Simulation summary

HSE gives Bi substituting for Si in Cu2MnSiSe4 (Pmn21) (1 in 4) a computed widest gap in the density of states around E$_F$ of 1.166 eV, a computed energy gap between occupied and unoccupied states of 0.396 eV, a net spin magnetisation per cell of 19 μ_B and a maximum local spin moment of 4.501 μ_B. r²SCAN predicts that IrFe$_3$Ru$_5$ (Imm2) has a density of states within about 0.4 eV of the Fermi energy of 0.975 states/eV per atom, a spin polarization ratio near the Fermi energy of -20.37 % and a maximum local spin moment of 2.868 μ_B. PBE0@PBE predicts that a nanosheet of WMoTe$_2$SSe (remark: doubtful) has an electron affinity χ of 3.17 eV. HSE predicts that a (100)-oriented CaRuCuSi$_2$ surface (I$\bar{4}$m2) (6.0 Å thick) (remark: doubtful: it includes the strain energy of another functional's geometry) has a surface energy σ of 1.45 J/m2. HSE predicts that a film with its surfaces parallel to the (110) planes of Ni$_3$InAl$_2$ (~8 Å thick, indexed on the ordered crystal's axes) has a density of states within about 0.2 eV of the Fermi energy of 0.325 states/eV per atom. HSE predicts that a (10$\bar{1}$1)-oriented Cu$_6$Zn surface (R$\bar{3}$) (4.2 Å thick) (remark: doubtful: it includes the strain energy of another functional's geometry) has a surface energy σ of 1.57 J/m2. r2SCAN+D3(BJ) predicts that a (001)-oriented ScSbO$_4$ surface (P2$_1$/c) (7.9 Å thick) has a surface energy σ of 1.77 J/m2. HSE gives a neutral C-on-N antisite (next to 2 Nb and 4 Ti) in Ti2Nb2CN3 (P4/mmm) (32-atom cell, from the pure elements) (remark: doubtful: it includes the strain energy of another functional's geometry) a defect formation enthalpy ΔH$_f$ of 0.89 eV. PET-OMat-S (machine-learned potential) predicts that Ge$_4$S$_2$SeTe (R3m) has a ΔE$_f$ of -0.17 eV per atom. PET-OMAD-S+D3(BJ) (machine-learned potential) gives a substitutional aluminum impurity at the gallium site (Al$_{\mathrm{Ga}}$) (site 2 of 3) in In$_3$Ga$_3$SeTe$_5$ (Cm) (1 out of 9) a substitution energy of -0.09 eV. HSE12s gives the (100) surface of YIr2GaSi (P4/nmm) (8.1 Å film) a computed electronic band gap of 0.00 eV. HSE predicts that a substitutional bromine impurity at the iodine site (Br$_{\mathrm{I}}$) in a sheet of AcPtI (12.5% Br doping) has an average distance from the impurity site to the 3 nearest atoms of 3.227 angstrom. GGA-PBEsol gives BaZrO3 (I4/mcm) (remark: doubtful: two programs disagree under PBEsol) a θ$_D$^el of 480.2 K. In the lab, BaZrO3 (Pm-3m) shows a Debye temperature of 544 K (from elastic constants, ultrasonic pulse echo). GGA-PBEsol gives Y$_6$CoCu$_5$ (Immm) a ΔE$_f$ of -0.20 eV per atom. r²SCAN gives YAgCuIn (F$\bar{4}$3m) a density of states within about 0.4 eV of the Fermi energy of 0.342 states/eV per atom. HSE gives a (11$\bar{2}$0)-oriented Pt$_3$Cu surface (R$\bar{3}$m) (4.1 Å thick) a computed electronic band gap of 0.00 eV.